{"formula": "Ta2O5", "sg": "Pmmn", "case": "ε_biax = -1% in the (010) plane", "xc": "PBEsol", "reciprocal of the direction-averaged inverse hole effective mass [m0]": 2.096}
{"formula": "Ag4NBr", "sg": "P-43m", "xc": "PET-OMat-S (machine-learned potential)", "remark": "without LO-TO splitting", "ω_max(Γ) [cm^-1]": 537}
{"formula": "Li2ZrMoO4", "sg": "P-6m2", "case": "+3% biaxial strain in the (0001) plane, other dimensions held", "xc": "rVV10", "mean density of states in a window of roughly ±0.2 eV centred on E_F [states/eV per atom]": 0.598}
{"formula": "RbBa4Sb3O", "sg": "I4/mcm", "case": "ε_biax = -2% in the (001) plane", "xc": "PBE", "computed energy band gap [eV]": 0.90}
{"formula": "SiS2", "sg": "P6222", "measured": "SiS2 (I-42d): volume 21.34 Å³/atom (diffraction)", "xc": "PET-OMAD-S+D3(BJ) (machine-learned potential)", "atomic volume [A^3/atom]": 25.2}
{"formula": "wurtzite AlN", "case": "cell parameters taken from GaN", "measured": "unstrained AlN (wurtzite, P63mc): band gap 6.2 eV (298 K)", "xc": "HSE06", "computed E_g (direct) [eV]": 4.966}
{"formula": "Pb2ZrSnO6", "sg": "Pmm2", "xc": "AM05", "remark": "doubtful: it includes the strain energy of another functional's geometry", "total-energy difference E − E(ordered Imm2) [meV per atom]": 7.410}
{"formula": "Cu2CN2", "sg": "I4/mmm", "case": "(100) in-plane biaxial strain of -2.25%, no out-of-plane cell relaxation", "xc": "PBEsol", "computed energy band gap [eV]": 0.32}
{"formula": "Ruddlesden-Popper Sr2SnO4", "sg": "I4/mmm", "case": "ε_biax = -1.2% in the (100) plane", "xc": "PBEsol", "conduction-band effective mass [m0]": 0.36}
{"formula": "SiTeO4", "sg": "Cmmm", "xc": "SevenNet-l3i5 (machine-learned potential)", "remark": "without LO-TO splitting", "ω_max(Γ) [cm^-1]": 746}
{"formula": "CdIn2GeO6", "sg": "P-6m2", "xc": "r2SCAN", "unit-cell edge length a [Å]": 3.494, "c [Å]": 12.42, "density [g/cm³]": 6.456, "nearest-neighbor distance averaged over all atoms [Å]": 1.991}
{"formula": "HfZr2TiO8", "sg": "P-4m2", "case": "at a pressure of 4 GPa", "xc": "PBE", "unit-cell edge length a [Å]": 3.546, "c [Å]": 10.41, "density [g/cm³]": 6.811, "nearest-neighbor distance averaged over all atoms [Å]": 2.029, "distance from zirconium to the closest atom in its first coordination shell [Å]": 2.039, "maximum distance from Zr to its first-shell neighbors [Å]": 2.049}
{"formula": "MgCd2ZnO4", "sg": "P3m1", "xc": "PBE", "remark": "doubtful: it includes the strain energy of another functional's geometry", "formation enthalpy [eV/atom]": -1.52}
{"formula": "FeCl2", "sg": "Fm-3m", "measured": "FeCl2 (R-3m): saturation moment per atom 1.467 μB (single crystal, in a saturating field, 4.2 K, saturation magnetisation above the metamagnetic transition)", "xc": "PBE", "remark": "not the ground state", "net magnetization [μB per atom]": 1.33}
{"formula": "AgIr3Ni2", "sg": "P3m1", "case": "cell parameters taken from RuIr3Ni2", "xc": "PBEsol", "nearest-neighbor distance averaged over all atoms [Å]": 2.503, "Ag-site bond length averaged over the 12 nearest neighbours [Å]": 2.740}
{"formula": "PtNiCuAl3", "sg": "P4mm", "xc": "WC", "mean density of states in a window of roughly ±0.2 eV centred on E_F [states/eV per atom]": 0.297}
{"formula": "ReO3-type MoO3", "sg": "Pm-3m", "xc": "PBE", "minimum optical phonon frequency ω_min at the Γ point (imaginary modes negative) [cm^-1]": -388.3}
{"formula": "MgMn6Ga3As3", "sg": "P-6m2", "case": "ε_biax = +1.6% in the (0001) plane", "xc": "PBE", "mean density of states in a window of roughly ±0.4 eV centred on E_F [states/eV per atom]": 0.570, "spin polarisation of the electronic states near the Fermi level [%]": -19.10, "highest spin magnetic moment among all atomic sites [Bohr magnetons]": 2.213, "energy difference ΔE with respect to the unstrained lattice [meV per atom]": 6.018, "⟨σ_∥⟩ (tension positive) [GPa]": 4.064}
{"formula": "CaCu3Zn2", "sg": "Cmmm", "case": "ε_biax = -1% in the (010) plane", "xc": "PBE", "remark": "doubtful", "(010) out-of-plane strain [%]": 1.136}
{"formula": "TiSO5", "sg": "Pnma", "xc": "HSE06", "computed E_g (direct) [eV]": 3.632}
{"formula": "CrB-type CaSi", "sg": "Cmcm", "measured": "melting point 1597 K (handbook value)", "xc": "PBEsol", "mean density of states in a window of roughly ±0.2 eV centred on E_F [states/eV per atom]": 0.464, "melting point [K]": 1531}
{"formula": "Ba2MnFeO6", "sg": "P4/mmm", "xc": "PBEsol", "mean density of states in a window of roughly ±0.2 eV centred on E_F [states/eV per atom]": 0.310, "spin polarisation of the electronic states near the Fermi level [%]": 54.01, "highest spin magnetic moment among all atomic sites [Bohr magnetons]": 3.023}
{"formula": "BaSrTiRuO6", "sg": "P4mm", "case": "ε_biax = -2.25% in the (110) plane", "xc": "LAK", "mean density of states in a window of roughly ±0.2 eV centred on E_F [states/eV per atom]": 0.136}
{"formula": "BaTiO3", "sg": "I4/m", "case": "ε_biax = -1% in the (001) plane", "measured": "unstrained BaTiO3 (R3m): volume 12.85 Å³/atom (diffraction)", "xc": "r2SCAN", "atomic volume [A^3/atom]": 15.1}
{"formula": "K2Na3Ag3Se4", "sg": "Cm", "case": "ε_biax = +1% in the (001) plane", "xc": "PET-OMat-S+D3(BJ) (machine-learned potential)", "energy difference ΔE with respect to the unstrained lattice [meV per atom]": 0.792, "⟨σ_∥⟩ (tension positive) [GPa]": 0.471}
{"formula": "MoSiC2", "sg": "P3m1", "xc": "PBEsol", "formation enthalpy [eV/atom]": 0.24}
{"formula": "CrN", "sg": "I4/mmm", "case": "-0.5% biaxial strain in the (001) plane", "measured": "unstrained CrN (NaCl type): ordered moment 2.4 μB (for Cr, low temperature, neutron diffraction)", "xc": "LDA", "highest spin magnetic moment among all atomic sites [Bohr magnetons]": 1.995}
{"formula": "4H-ZnS", "case": "(0001) in-plane biaxial strain of +3%, no out-of-plane cell relaxation", "xc": "Stillinger-Weber (force field)", "energy difference ΔE with respect to the unstrained lattice [meV per atom]": 17.13, "⟨σ_∥⟩ (tension positive) [GPa]": 4.568}
{"formula": "Al2Ge2O5", "sg": "P-3m1", "case": "cell parameters taken from Sc2Ge2O5", "xc": "rev-vdW-DF2", "reciprocal of the direction-averaged inverse hole effective mass [m0]": 1.075}
{"formula": "Pb2TiSnO6", "sg": "P4/mmm", "xc": "BLYP", "conduction-band effective mass [m0]": 0.30}
{"formula": "KBiO2", "sg": "R-3m", "xc": "PBE+D4", "Debye temperature from elastic constants [K]": 310.2}
{"formula": "AgAuCu2Sn4", "sg": "P3m1", "xc": "SCAN", "atomic volume [A^3/atom]": 20.3}